Formula & Space group & Case & Functional & Remark & Result & lab value \\
\hline
CdSn$_{3}$Te$_{4}$ & P4/mmm & (110)-oriented surface, 6.2 Å film & DFT (PBEsol) & - & vacuum work function 4.1 eV & - \\
Ge$_{3}$Si$_{6}$C & Imm2 & neutral Ge-site vacancy (site 3 of 3), 50-atom cell & MVS & doubtful: the average over energy may be far from the value at the Fermi level itself, and can even change the other way & density of states within about 0.4 eV of the Fermi energy 0.032 states/eV per atom & - \\
α-Si3N4 & P31c & Zn substituting for Si (site 1 of 2), 1 in 12 & PBEsol+SOC & doubtful: the moment doesn't fit the electron count, so bands are partly filled on this k-mesh & net spin magnetisation per cell 1.576 μ_B; largest atomic spin magnetic moment 0.299 μ_B; max. abs. orbital moment on a single atom 0.007 μ_B & - \\
Cu$_{3}$In$_{2}$GaSe$_{6}$ & C2 & Cd replacing Cu (site 2 of 4), 1 in 6 & DFT (r2SCAN) & - & cell length a 8.205 Å; lattice parameter b 11.66 Å; unit-cell parameter c 13.03 Å; average distance from the dopant site to its 4 nearest neighbors 2.669 Å; change in average atomic volume 4.279 % & - \\
chalcopyrite CuAlS$_{2}$ & - & vanadium replacing Al, 1 in 8 & DFT (r2SCAN) & - & cell length a 5.296 Å; unit-cell parameter c 10.52 Å; average distance from the dopant site to its 4 nearest neighbors 2.313 Å; change in average atomic volume 0.378 % & - \\
ordered Mg$_{0.25}$Zn$_{0.75}$O & Pmmm & - & MS-B86bl & - & calculated bandgap 1.3 eV & Mg0.25Zn0.75O (alloy, wurtzite, P63mc): band gap = 3.8 eV (film, 300 K, optical absorption) \\
akimotoite (MgSiO$_{3}$) & R$\bar{3}$ & Se replacing Mg, 1 in 14 & hybrid DFT (HSE06) & - & calculated maximum gap around the Fermi energy 3.951 eV; calculated E$_{gap}$ (HOMO-LUMO) 3.951 eV & undoped MgSiO3 (enstatite, Pbca): band gap = 8.8 eV (300 K, normal-incidence specular reflectance) \\
wurtzite-stannite MgCu$_{2}$SiS$_{4}$ & - & Re replacing Cu, 1 in 8 & MS2 & - & net spin magnetisation per cell 2 μ_B & - \\
NbV$_{5}$C$_{4}$ & P4/m & - & DFT (r2SCAN) & - & mean atomic volume 10 Å³ per atom & - \\
GeBi$_{4}$Te$_{7}$ & P$\bar{3}$m1 & Sb replacing Bi (site 2 of 2), 1 in 12 & DFT (LDA) & doubtful: it includes the strain energy of another functional's geometry & substitution energy E$_{sub}$ 0.2 eV & - \\
Ta$_{3}$W$_{4}$Cr & P4/mmm & Mo replacing W (14-fold site), 1 in 16 & hybrid DFT (HSE06) & - & density of states within about 0.4 eV of the Fermi energy 0.480 states/eV per atom & - \\
ordered Ta$_{0.5}$Nb$_{0.5}$Co & P2$_{1}$/m & (010)-oriented surface, 3.9 Å film & DFT (LDA) & - & density of states within about 0.2 eV of the Fermi energy 1.121 states/eV per atom & - \\